Simulation summary

Within r²SCAN, the (110) surface of BiPdS in P213 is found to have a surface energy γ of 0.7 J m-2.

Within r²SCAN+rVV10, orthorhombic ScCrGe2 in Pbam, no. 55 is found to have an enthalpy of formation of -0.5 eV atom⁻¹.

Within r²SCAN, tetragonal TiNiCu in I4mm, no. 107 is found to have a bulk modulus B of 175 GPa.

Within r²SCAN, the AlB2-type TaB2(11-22) surface in P6/mmm, no. 191 is found to have an E_vac − EF of 4.3 eV. Experimentally, TaB2 (P6/mmm) has a work function of 4.09 eV (298 K).

Within r²SCAN, hexagonal Sc2MgO in P63/mmc, no. 194 is found to have a V/N of 17 Å³ per atom.

Within HSE06, InAsS in Pnma is found to have a theoretical band gap of 1.6 eV.

Within RPBE, the (104) surface of RuPt3 in P4/nmm (slab: large) is found to have a H2O adsorption energy using the revised PBE functional of Hammer, Hansen and Nørskov of -0.30 eV, a NH3 adsorption energy using the revised PBE functional of Hammer, Hansen and Nørskov of -0.83 eV and a DFT-RPBE adsorption energy of H2O relative to that of NH3 of 0.522 eV.

hexagonal CrTa3Se6 in P6322, no. 182 was studied in r²SCAN, where its magnetic moment equals 0.3 μ_B/atom.

Within r²SCAN+rVV10, the monoclinic Ge2TeSe(010) surface in Pm, no. 6 is found to have a surface energy γ of 0.4 J m-2.

Within r²SCAN+rVV10, tetragonal CeScSi in I4/mmm, no. 139 is found to have a V/N of 24 Å³ per atom. In experiments on it, the volume is 24.26 Å³/atom (diffraction).

cubic SrNbO3 was studied in r²SCAN+rVV10, where its enthalpy of formation equals -3.2 eV atom⁻¹.

monoclinic Sc5O6 in C2/m, no. 12 was studied in r²SCAN, where its shear modulus μ equals 106 GPa and its elastic modulus equals 262 GPa.